First-principles data

With HSE12s, we obtain for the (110) surface of tetragonal Y3Co2Ni (space group P4/mmm) (film 9.4 angstroms in thickness) a calculated energy gap of 0.00 eV. Calculations on the (10-11) surface of rhombohedral strontium titanate (space group R-3) (film 8.9 angstroms in thickness) with HSE06 hybrid DFT yield a CBM depth below vacuum of 0.87 eV. In experiments on SrTiO3 (Pm-3m), the electron affinity is 3.9 eV. With DFT (PBEsol), we obtain for a (110) film of TiTaMn (about 11 Å thick, with Fe for the outermost Mn) a work function φ of 4.33 eV. Calculations on trigonal MgLaNi2Si2 (space group P-3m1) with DFT (PBEsol) yield a minimum optical phonon frequency ω_min at the Γ point (imaginary modes negative) of 87.29 cm^-1. Calculations on a zirconium-for-scandium substitution in orthorhombic Sc2Pt5Ge (space group Pbam) (1-in-8 replacement) with HSE06 hybrid DFT yield a ΔE_sub of 0.84 eV. With DFT-LDA, we obtain for a neutral zirconium antisite on the titanium site in tetragonal ScZrTiAl (space group P4/nmm) (32-atom supercell, referenced to the pure elements) (remark: doubtful: it includes the strain energy of another functional's geometry) an energy of formation of -0.24 eV. With BEEF-vdW, we obtain for the (100) surface of tetragonal SrAg5In (space group I-4m2) (film 7.2 angstroms in thickness) (remark: doubtful: it includes the strain energy of another functional's geometry) a surface energy of 0.68 J m⁻². With HSE06 hybrid DFT, we obtain for a neutral vacant zirconium site (site 2 of 2) in orthorhombic Zr3Pd3Zn2Al (space group Amm2) (27-atom supercell, referenced to the pure elements) (remark: doubtful: it includes the strain energy of another functional's geometry) an energy of formation of 3.19 eV. With DFT (PBEsol), we obtain for monoclinic Fe3Pt5CoNi (space group Pm) a formation energy per atom of -0.17 eV per atom. With BEEF-vdW, we obtain for the (100) surface of tetragonal ReGa3 (space group P42/mnm) (film 9.7 angstroms in thickness) an electronic DOS in a window of about ±0.2 eV centered on the Fermi energy of 0.481 states/eV per atom. Calculations on a neutral aluminum antisite on the platinum site in cubic TiPtCuAl (space group F-43m) (periodic cell with 32 atoms) with vdW-DF3-opt1 yield an electronic DOS in a window of about ±0.4 eV centered on the Fermi energy of 0.459 states/eV per atom. Calculations on hexagonal titanium disulfide (space group P63mc) with optPBE-vdW yield a volume per atom of 20.3 Å³/atom. As measured, TiS2 (C2/m) has a volume of 39.12 Å³/atom (diffraction). With BEEF-vdW, we obtain for a sheet of monoclinic Ta2W3S8Se2 (space group Cm) (1 layer thick) an IP of 5.96 eV. With r2SCAN meta-GGA, we obtain for the (100) surface of tetragonal BaMgPtGe2 (space group I-4m2) (film 6.6 angstroms in thickness) a surface energy of 0.90 J m⁻². Calculations on orthorhombic ordered Na0.75Li0.25S (space group C222) with DFT (PBEsol) yield a density ρ of 1.625 g/cm³, an average nearest-neighbour interatomic distance of 2.414 Å, a unit-cell parameter a of 6.983 Å, a lattice parameter b of 8.294 Å, a lattice parameter c of 7.202 Å and a mean bond length at the Li site for 4-fold coordination of 2.520 Å. Calculations on a mercury-for-indium substitution (site 1 of 4) in monoclinic ordered In0.5Ga0.5Se0.875Te0.125 (space group Pm) (1-in-8 replacement) with GAM yield a calculated max. energy gap near EF of 0.378 eV and a calculated E_gap (HOMO-LUMO) of 0.000 eV. Calculations on triclinic CaNbO4 (space group P-1) with r2SCAN meta-GGA yield a formation energy per atom of -2.92 eV per atom. Calculations on rhombohedral Na4AgI5 (space group R-3m) with HSE12 yield a me* of 0.28 m_0. With r2SCAN meta-GGA, we obtain for cubic PuRu (space group Pm-3m) (remark: doubtful) a formation energy per atom of -0.29 eV per atom. Calculations on a neutral vacant lanthanum site (next to 2 Ag and 10 Si) in orthorhombic La2AgSi3 (space group Fmmm) (periodic cell with 24 atoms) with N12 yield an electronic DOS in a window of about ±0.4 eV centered on the Fermi energy of 0.464 states/eV per atom. Calculations on MgIn2Se2Te2 (space group C2) with DFT-LDA yield a volume per atom of 29.9 Å³/atom. Calculations on a neutral O interstitial in Cd6ZnTe7 (space group R3m) (42-atom cell) with DFT (PBEsol) yield a calculated max. energy gap near EF of 0.755 eV and a calculated E_gap (HOMO-LUMO) of 0.755 eV. With MS-PBEl, we obtain for hexagonal SrHOBr (space group P63mc) (remark: doubtful: it includes the strain energy of another functional's geometry) a formation energy per atom of -2.00 eV per atom. Calculations on the (0001) surface of Bi3Se3O (space group P63/m) (15.1 Å film) with HSE06 hybrid DFT yield an electronic DOS in a window of about ±0.2 eV centered on the Fermi energy of 0.356 states/eV per atom.